First-principles data

Q: What does DFT-r2SCAN give for BaAg2HfSe3S in #1?
A: The volume is 28 Å³/atom.

Task: estimate the DFT-r2SCAN result for IrIn6 in #123.
Answer: volume 24 Å³/atom

Task: estimate the DFT-r2SCAN result for La3CoSn in Pm-3m (-1.6% biaxial strain in the (111) plane).
Answer: volume 29 Å³/atom

Q: What does DFT-r2SCAN give for Al5P2As2Sb in #44 (at 6 GPa)?
A: The volume is 22 Å³/atom.

Q: What does r2SCAN+rVV10 give for Ca10CuAg in I4/mmm (+1.2% biaxial strain in the (110) plane)?
A: The volume is 36 Å³/atom.

Q: What does DFT-PBEsol give for PtRh3 in #65?
A: The volume is 14 Å³/atom.

Experiment gives ScNi2 (Fd-3m) a volume of 13.84 Å³/atom (diffraction).
Task: estimate the r2SCAN+rVV10 result for cubic Laves phase ScNi2.
Answer: volume 13 Å³/atom

Task: estimate the DFT-PBEsol result for InGa3TiSb5 in #160.
Answer: volume 30 Å³/atom

Task: estimate the optB86b-vdW result for Mg3NiPd2 in #123.
Answer: volume 15 Å³/atom

Q: What does PET-OMat-S (machine-learned potential) give for Ba2Ca2ZnCdS6 in #38?
A: The volume is 26 Å³/atom.

Task: estimate the PBEsol+U result for antiperovskite Gd3AlC (-1.2% biaxial strain in the (001) plane).
Answer: volume 23 Å³/atom

Task: estimate the rVV10 result for Ca2GeI6 in R-3m.
Answer: volume 39 Å³/atom

Q: What does DFT-HSE06 give for perovskite cesium calcium chloride?
A: The volume is 32 Å³/atom.

Task: estimate the B3LYP+SOC result for MgHgTe2 in P-4m2 (+1% biaxial strain in the (001) plane).
Answer: volume 36 Å³/atom

Task: estimate the SevenNet-l3i5 (machine-learned potential) result for MgScAu2 in #225.
Answer: volume 19 Å³/atom

Q: What does DFT-r2SCAN give for Cd4SSe3 in #31 (at 1.5 GPa)?
A: The volume is 27 Å³/atom.